DFT results

DFT-PBE gives WMoZn12 (space group R-3m) (-3% biaxial strain in the (0001) plane) (remark: doubtful) a density of states within about 0.4 eV of the Fermi level of 0.364 states/eV per atom and a spin polarisation near the Fermi level of -11.29 %.

MS2 gives MnGa4 (space group Im-3m) a largest spin moment on one atom of 1.349 μB. Experiment gives it an ordered moment of 0.8 μB (for Mn, at 1.5 K, by neutron powder diffraction, on a polycrystal).

DFT (LDA) predicts that ScGaAlN3 (space group Imm2) has a volume of 9 Å³/atom.

DFT-HSE06 predicts that MnTe2 (space group Pa-3) has a net magnetic moment of 1.1 μB/atom.

DFT-PBEsol predicts that ScGaO3 (space group C2/m) (remark: doubtful) has a formation energy of -2.8 eV/atom.

DFT-PBEsol gives an ultrathin sheet of GST124 (GeSb2Te4) (+1% uniaxial strain in its plane, at right angles to a shortest lattice vector, other dimensions held) (remark: doubtful) an ionization energy of 4.5 eV.

PET-OMAD-S (machine-learned potential) predicts that Ag2CoAl (space group P4/mmm) (remark: without LO-TO splitting) has a highest zone-center phonon frequency of 279 cm-1.

DFT-PBEsol gives Th3Si2 (space group P4/mbm) (+2% biaxial strain in the (100) plane) (remark: without LO-TO splitting) a highest zone-center phonon frequency of 332 cm-1.

GFN1-xTB (tight binding) gives 2H-gallium phosphide a shear modulus (Hill average) of 38.69 GPa, a Young's modulus (Hill average) of 97.82 GPa, an elastic constant C11 of 125.6 GPa, an elastic constant C12 of 46.58 GPa, an elastic constant C13 of 32.86 GPa and an elastic constant C33 of 146.4 GPa. Experiment gives GaP (F-43m) a shear modulus of 56.5 GPa and a Young's modulus of 140 GPa.

TPSS predicts that Ga5PAs4 (space group R3m) (+1% biaxial strain in the (0001) plane) has a hole mass (harmonic mean over directions) of 0.124 m_e.

WC gives bcc iron (+3% biaxial strain in the (001) plane) a volume of 11 Å³/atom. Experimentally, unstrained Fe (Im-3m) has a volume of 11.64 Å³/atom (10 K, diffraction).

LAK predicts that CoPdCu (space group P-3m1) (+1.5% biaxial strain in the (0001) plane, other dimensions held) has a calculated band gap of 0.0 eV.

DFT-PBE predicts that AlScSi2O7 (space group C2) (remark: doubtful: it includes the strain energy of another functional's geometry) has a formation energy of -3.0 eV/atom.

PW91 predicts that alpha-germanium telluride (space group R3m) has a bulk modulus of 33 GPa. In experiments on it, the bulk modulus is 36.7 GPa (resonant ultrasound spectroscopy at room temperature).

DFT (LDA) gives HfTiN2 (space group P-6m2) a density of states within about 0.2 eV of the Fermi level of 0.259 states/eV per atom.

PBE+D3(BJ) gives SeO2 (space group Pmc21) a volume of 15 Å³/atom. Experimentally, SeO2 (P42/mbc) has a volume of 14.58 Å³/atom (139 K, diffraction).